Calculated properties

Crystal & Space group & Case & Theory & Atomic volume [A^3/atom] & measured \\
\hline
Co3Ni2Si10 & C2/m & - & LDA & 12.4 & - \\
Nd₂BiO₂ & #139 & +2% isotropic strain within the (001) plane & SevenNet-l3i5 (machine-learned potential) & 23.4 & - \\
TiW & Cmmm & -2% biaxial strain in the (001) plane & GGA-PBEsol & 15.4 & - \\
ordered W₀.₇₅Mo₀.₂₅Se₂ & #187 & -1% isotropic strain within the (0001) plane & MACE-MPA-0+D3(BJ) (machine-learned potential) & 20.2 & - \\
LaTe3 & Cmcm & +1% uniaxial strain along [010] & PBE+D3(BJ) & 31.4 & - \\
Co₇NiSi₈ & #146 & - & PET-OMat-S (machine-learned potential) & 10.9 & - \\
MgZn₄CdO₆ & #5 & - & GGA-PBEsol & 12.5 & - \\
Cr₆GaPb & #200 & - & PET-OMat-S (machine-learned potential) & 13.3 & - \\
K & #229 & - & GGA-PBE & 64.3 & volume 75.62 Å³/atom (diffraction) \\
Fe₃Ni₂ & #12 & -2.25% uniaxial deformation along [001] & SevenNet-0 (machine-learned potential) & 11.2 & - \\
Sc3PbC & Pm-3m & - & PET-MAD-S 1.6 (machine-learned potential) & 18.8 & - \\
B2 CoSi & - & +3.6% isotropic strain within the (111) plane & GGA-PBEsol & 10.9 & - \\
RuCo3NiSi10 & Cm & at 4 GPa & GFN1-xTB (tight binding) & 14.0 & - \\
Ba2TiO4 & I4/mmm & - & SCAN & 15.4 & Ba2TiO4 (P21/c): volume 17.65 Å³/atom (diffraction) \\
ZrMoC₂ & #123 & -1.5% isotropic strain within the (001) plane & GGA-PBEsol & 11.0 & - \\
monoclinic Ga₂S₃ & - & - & MACE-MPA-0+D3(BJ) (machine-learned potential) & 21.7 & volume 21.34 Å³/atom (294 K, diffraction) \\
Sr₃LaTaAl₃O₁₂ & #38 & +0.8% uniaxial deformation along [100] & MACE-MPA-0 (machine-learned potential) & 11.9 & - \\
ZrWN₂ & #187 & +3% uniaxial deformation along [0001] & GGA-PBEsol & 11.0 & - \\
BaTaO₃ & #194 & - & GGA-PBE & 14.9 & - \\
Al₂SiO₅ & #15 & - & GGA-PBE & 8.7 & Al2SiO5 (P-1): volume 9.19 Å³/atom (diffraction) \\
In2NBr & R3m & at 2 GPa & MACE-MPA-0 (machine-learned potential) & 23.9 & - \\
Cs₂AgBiCl₆ double perovskite & - & -1.2% isotropic strain within the (111) plane & GGA-PBE & 32.4 & unstrained Cs2AgBiCl6 (Fm-3m): volume 31.43 Å³/atom (293 K, diffraction) \\
SiPbN₂F₂ & #65 & under 2.5 GPa pressure & GGA-PBEsol & 11.5 & - \\
Sr2TiSnO6 & P4/mmm & at 8 GPa & rigid-ion Morse (force field) & 12.2 & - \\